DFT results

formula, space group, case, theory, remark, result, observed
Zn2HfZrO6, P4/mmm, -, DFT (PBEsol), doubtful, D(E) averaged from about 0.2 eV below to about 0.2 eV above EF 0.232 states/eV per atom, -
CoPd, "P3m1, trigonal", "ε_[0001] = +1.2%, uniaxial", DFT (PBE), -, D(E) averaged from about 0.2 eV below to about 0.2 eV above EF 1.048 states/eV per atom; spin polarization around the Fermi energy -68.98 %; maximum site-projected spin moment 2.045 μ_B; energy difference ΔE with respect to the unstrained lattice 1.452 meV/atom; longitudinal stress in uniaxial tension (+) or compression (−) 2.835 GPa, "unstrained CoPd (alloy, Fm-3m): ordered moment = 2 μB (for Co, neutron diffuse scattering)"
Al2O2Te, "I4/mmm, tetragonal", -, DFT (PBEsol), -, D(E) averaged from about 0.2 eV below to about 0.2 eV above EF 0.302 states/eV per atom, -
Cu2CdSnO4, "I4mm, tetragonal", -, DFT (PBEsol), -, D(E) averaged from about 0.2 eV below to about 0.2 eV above EF 0.391 states/eV per atom, -
TiAg, Pm-3m, -, DFT (PBEsol), -, D(E) averaged from about 0.2 eV below to about 0.2 eV above EF 0.931 states/eV per atom; mean magnitude of the group velocity on the Fermi surface 2.854 10⁵ m/s; spin polarization around the Fermi energy -2.12 %; maximum site-projected spin moment 0.701 μ_B, -
FePtPd6, "P4/mmm, tetragonal", in the FePtNi6 lattice, DFT (PBEsol), -, D(E) averaged from about 0.2 eV below to about 0.2 eV above EF 0.984 states/eV per atom; spin polarization around the Fermi energy -1.73 %; maximum site-projected spin moment 2.758 μ_B, -
YBaCuCrO5, "P4mm, tetragonal", -, DFT (PBE), -, D(E) averaged from about 0.2 eV below to about 0.2 eV above EF 0.291 states/eV per atom; spin polarization around the Fermi energy 77.76 %; maximum site-projected spin moment 2.406 μ_B, -
body-centered cubic sodium, -, -, DFT (PBE), -, D(E) averaged from about 0.2 eV below to about 0.2 eV above EF 0.457 states/eV per atom; mean magnitude of the group velocity on the Fermi surface 10.87 10⁵ m/s; G_VRH 2.72 GPa; Young's modulus (Voigt–Reuss–Hill average) 7.30 GPa; elastic stiffness coefficient c11 8.59 GPa; elastic stiffness coefficient c12 7.26 GPa, "shear modulus = 2.53 GPa (bcc, 298 K), Young's modulus = 6.8 GPa (bcc, 298 K), C11 = 7.3 GPa (300 K), C12 = 6.3 GPa"
4H hexagonal elemental silver, -, -, PBE+D3(BJ), -, D(E) averaged from about 0.2 eV below to about 0.2 eV above EF 0.271 states/eV per atom; mean magnitude of the group velocity on the Fermi surface 13.68 10⁵ m/s, -
Hf3ScN4, Pm-3m, -, DFT-LDA, -, D(E) averaged from about 0.2 eV below to about 0.2 eV above EF 0.256 states/eV per atom, -
Ge2In2STe4, "Cm, monoclinic", at 2 GPa, DFT-LDA, -, D(E) averaged from about 0.2 eV below to about 0.2 eV above EF 0.238 states/eV per atom, -
MnCoSn2O6, "R3, rhombohedral", -, DFT (PBEsol), not the ground state; doubtful, D(E) averaged from about 0.2 eV below to about 0.2 eV above EF 0.394 states/eV per atom; spin polarization around the Fermi energy -51.66 %, -
PdNiSi2, "P2_1/m, monoclinic", "+4.5% (001) biaxial strain, out-of-plane dimension fixed", DFT (PBE), -, D(E) averaged from about 0.2 eV below to about 0.2 eV above EF 0.338 states/eV per atom; energy difference ΔE with respect to the unstrained lattice 54.38 meV/atom; mean in-plane normal stress in the tension-positive convention 12.52 GPa, -
FeCoTe2, -, "2D form, under an in-plane biaxial strain of +2.25%", LDA (VWN), doubtful, D(E) averaged from about 0.2 eV below to about 0.2 eV above EF 0.554 states/eV per atom, -
YTiSi, "P4/nmm, tetragonal", -, WC+SOC, -, D(E) averaged from about 0.2 eV below to about 0.2 eV above EF 1.071 states/eV per atom, -
NbMo2S3Se3, "P3m1, trigonal", +0.75% biaxial strain parallel to (0001), DFT-LDA, -, D(E) averaged from about 0.2 eV below to about 0.2 eV above EF 0.297 states/eV per atom, -
HfSi2CGe2, "P3m1, trigonal", -, DFT (PBEsol), -, D(E) averaged from about 0.2 eV below to about 0.2 eV above EF 0.422 states/eV per atom, -
Ni2CuAl3, "Pm, monoclinic", +1.5% biaxial strain parallel to (100), DFT (PBE), -, D(E) averaged from about 0.2 eV below to about 0.2 eV above EF 0.409 states/eV per atom, -
V2MnSi, Fm-3m, -, DFT (PBEsol), -, D(E) averaged from about 0.2 eV below to about 0.2 eV above EF 1.361 states/eV per atom; mean magnitude of the group velocity on the Fermi surface 2.410 10⁵ m/s; maximum site-projected spin moment 0.889 μ_B; spin polarization around the Fermi energy 35.68 %, -
SnGe, "P6_3/mmc, hexagonal", -, DFT-LDA, -, D(E) averaged from about 0.2 eV below to about 0.2 eV above EF 0.536 states/eV per atom, -
Zr2TiPtSi4, "Pm, monoclinic", "+2% (001) biaxial strain, out-of-plane dimension fixed", SCAN, -, D(E) averaged from about 0.2 eV below to about 0.2 eV above EF 0.475 states/eV per atom, -
B2 AlRu, "Pm-3m, cubic", -, r2SCAN meta-GGA, -, D(E) averaged from about 0.2 eV below to about 0.2 eV above EF 0.757 states/eV per atom; mean magnitude of the group velocity on the Fermi surface 5.816 10⁵ m/s, -
Ni2AsBr, "P-6m2, hexagonal", at 5 GPa, DFT (PBE), -, D(E) averaged from about 0.2 eV below to about 0.2 eV above EF 0.716 states/eV per atom; mean magnitude of the group velocity on the Fermi surface 3.212 10⁵ m/s, -
HgZn2Sn, "F-43m, cubic", -, DFT (PBE), -, D(E) averaged from about 0.2 eV below to about 0.2 eV above EF 0.376 states/eV per atom; mean magnitude of the group velocity on the Fermi surface 11.43 10⁵ m/s, -
PbHgSSe, "Pmm2, orthorhombic", -, SCAN, -, D(E) averaged from about 0.2 eV below to about 0.2 eV above EF 0.170 states/eV per atom; mean magnitude of the group velocity on the Fermi surface 6.686 10⁵ m/s, -
HfTiSi2, Pmc21, -, DFT-LDA, -, D(E) averaged from about 0.2 eV below to about 0.2 eV above EF 0.283 states/eV per atom, -
Ti2InC, "P6_3/mmc, hexagonal", at 12 GPa, DFT (PBEsol), -, D(E) averaged from about 0.2 eV below to about 0.2 eV above EF 0.293 states/eV per atom, -
CuZnS2, "C2/m, monoclinic", -, DFT (PBE), -, D(E) averaged from about 0.2 eV below to about 0.2 eV above EF 0.330 states/eV per atom; mean magnitude of the group velocity on the Fermi surface 5.731 10⁵ m/s, -
BaCoNiAs2, "I-4m2, tetragonal", -, DFT-LDA, -, D(E) averaged from about 0.2 eV below to about 0.2 eV above EF 0.989 states/eV per atom; spin polarization around the Fermi energy -10.95 %, -
VHI, "P6_3/mmc, hexagonal", -, DFT (PBE), -, D(E) averaged from about 0.2 eV below to about 0.2 eV above EF 1.242 states/eV per atom; spin polarization around the Fermi energy 100 %; maximum site-projected spin moment 2.466 μ_B, -
PtCo3SiS2, "R-3m, rhombohedral", -, RPBE, -, D(E) averaged from about 0.2 eV below to about 0.2 eV above EF 0.728 states/eV per atom; spin polarization around the Fermi energy 6.29 %; maximum site-projected spin moment 0.683 μ_B, -
Ba2RuTaO6, Fm-3m, -, DFT (PBE), -, D(E) averaged from about 0.2 eV below to about 0.2 eV above EF 0.337 states/eV per atom; spin polarization around the Fermi energy -82.96 %; maximum site-projected spin moment 0.778 μ_B, -